Calculated properties

Q: What does PBEsol give for LaCoGe2 (Cmcm, #63)?
A: The atomic volume is 19 Å3/atom.

Q: What does r2SCAN give for LuZr8 (P6/mmm, #191)?
A: The atomic volume is 24 Å3/atom.

Q: What does BEEF-vdW give for SrHfP2O8 (P-3m1, #164)?
A: The atomic volume is 14 Å3/atom.

Task: estimate the r2SCAN result for Fe3Ge (Pm-3m, #221).
Answer: atomic volume 12 Å3/atom
Experiment gives Fe3Ge (P63/mmc) a volume of 12.21 Å³/atom (diffraction).

Q: What does PET-OMAD-S (machine-learned potential) give for NiIr5 (Cmmm, #65) (-1% (001) biaxial strain)?
A: The atomic volume is 13 Å3/atom.

Q: What does HSE06 give for NaLiV2S4 (P-3m1, #164)?
A: The atomic volume is 15 Å3/atom.

Q: What does r2SCAN+rVV10 give for C16H4Cl4N4 (P-1) (-0.5% biaxial strain in the (001) plane)?
A: The atomic volume is 12 Å3/atom.
Measurements on unstrained C16H4Cl4N4 (P-1) find a volume of 12.89 Å³/atom (296 K, diffraction).

Q: What does MACE-MPA-0 (machine-learned potential) give for Ir7Ni2 (P-31m, #162)?
A: The atomic volume is 14 Å3/atom.

Task: estimate the r2SCAN+D3(BJ) result for W2TiS5Te (Cm, #8).
Answer: atomic volume 20 Å3/atom

Task: estimate the PET-OMAD-S+D3(BJ) (machine-learned potential) result for C18H10Cl2O2S2 (P-1) (at 4.5 GPa).
Answer: atomic volume 9 Å3/atom
Experiment gives C18H10Cl2O2S2 (P-1) at ambient pressure a volume of 11.20 Å³/atom (130 K, diffraction).

Q: What does CHGNet 0.3.0 (machine-learned potential) give for scheelite gadolinium niobate?
A: The atomic volume is 13 Å3/atom.

Task: estimate the MACE-MPA-0 (machine-learned potential) result for EuPdRuGe2 (I-4m2, #119).
Answer: atomic volume 19 Å3/atom